Calculated properties

With PET-OMAD-S (machine-learned potential), we obtain for Ge<sub>2</sub>Si<sub>2</sub>V<sub>3</sub>W (space group No. 6) (remark: doubtful: it relaxed to a cell whose proportions differ from the given one's by over 8%) a mean atomic volume of 13.9 A^3/atom.
Experimentally, GePtZr (Pnma) has a volume of 16.91 Å³/atom (295 K, diffraction). Calculations on GePtZr (space group No. 216) with GGA-PBE yield a mean atomic volume of 19.9 A^3/atom.
With PET-OMAD-S (machine-learned potential), we obtain for O<sub>9</sub>Sr<sub>3</sub>Ti<sub>2</sub>Zr (space group No. 123) (biaxial ε<sub>∥</sub> = +3%, (001) plane) a mean atomic volume of 13.2 A^3/atom.
Calculations on rock salt AsSn (under 4 GPa) with GGA-PBEsol yield a mean atomic volume of 22.2 A^3/atom.